crystal; symmetry; system; theory; calculated electronic band gap [eV]; experimental value
SnZrHf2O8; P1; under uniaxial strain of +2.4% in the [001] direction; HSE06@PBE; 5.35; -
Hf2ScKO6; Pmm2; -; PBEsol+U; 3.57; -
Se; P3_121; (0001) plane strained biaxially by -1.5%; HSE06 hybrid DFT; 0.98; unstrained Se (hexagonal, P3121): band gap = 1.74 eV (300 K, direct)
Cd2Zn3S3Se2; R3m; +1.5% uniaxial strain along [0001]; r2SCANh; 2.25; -
AlNb4N5; C2/m; (100) plane strained biaxially by -2%; r2SCAN meta-GGA; 0.00; -
Ge2SiN4; I-42d; -1.2% biaxial strain in the (001) plane; HSE06@PBE; 4.11; -
CuGaOSe; P3m1; on the lattice of CuGaOTe; PBE+U; 0.00; -
ordered GaSe0.75S0.25; P3m1; shear strain of +1.8% between the [11-20] and [0001] directions; PBE+D3(BJ); 0.91; -
Ni3CoGe2Si2; Pm; under uniaxial strain of +3% in the [010] direction; DFT (PBEsol); 0.00; -
W2MoSi6; C222; -0.5% uniaxial strain along [001]; WC; 0.00; -
ScGe2InTe5; P3m1; (0001) plane strained biaxially by +1%; DFT-LDA; 0.00; -
SnCdBr6; -; two-dimensional (2D) nanosheet; PBE+D3(BJ); 1.84; -
PbRb2Cl6; Fm-3m; -; GW (G₀W₀@PBE); 2.87; -
ordered Mg0.5Hg0.5S; P4/mmm; -; r2SCAN meta-GGA; 0.00; -
MgZnGeO4; Imma; -1% uniaxial strain along [100]; AM05; 1.93; -
WSe3; Pm-3m; -; AM05; 0.00; -
AlAs; P6_3/mmc; -; HSE06+D3(BJ); 0.00; AlAs (F-43m): band gap = 2.16 eV
NbWS4; P-6m2; +0.5% biaxial strain in the (0001) plane; GFN1-xTB (tight binding); 0.00; -
SiO2; C2; -; DFT-LDA; 5.68; SiO2 (amorphous): band gap = 8.8 eV (photoconductivity threshold taken as the gap)
Ba2ZrTiO6; Fm-3m; +2% biaxial strain in the (001) plane; HSE03; 3.51; unstrained Ba2ZrTiO6 (alloy, Pm-3m): band gap = 3.3 eV (diffuse reflectance)
LiInOTe; Pmm2; -0.8% biaxial strain in the (001) plane; PBEsol+D3; 0.00; -
WS2; -; sheet, +2% biaxial strain in its plane; HSE06 hybrid DFT; 2.03; -
InI; Cmcm; +1.6% strain along [010], no Poisson relaxation; r2SCAN meta-GGA; 1.57; -
TaHf2YO8; I-4; -; r2SCAN meta-GGA; 4.33; -
RbLiSe2; P63/mmc; on the lattice of KLiSe2; HSE06@PBE; 1.64; -
Al2Ga3InN6; Cm; under biaxial strain of +2% in the (001) plane, other dimensions fixed; DFT (PBEsol); 1.49; -
Sr2OCl2; Cmmm; pressure: 1.5 GPa; HSE06@PBE; 5.05; -
wurtzite AlSb; -; (0001) plane strained biaxially by -3%; HSE06@PBE; 1.40; unstrained AlSb (zincblende, F-43m): band gap = 1.63 eV
2H-SiC; -; -; DFT (PBEsol); 2.12; band gap = 3.3 eV (2H, 298 K, indirect, approximate)
BiCl3; -; two-dimensional (2D) nanosheet, uniaxial ΔL/L0 = +1.6% along the in-plane direction orthogonal to a shortest lattice vector; DFT (PBE); 3.33; -
Ca2ZnMoO6; I4/m; on the lattice of Sr2ZnMoO6; HSE06@PBE; 4.16; -
SnAuCuPd; F-43m; pressure: 5 GPa; DFT-LDA; 0.00; -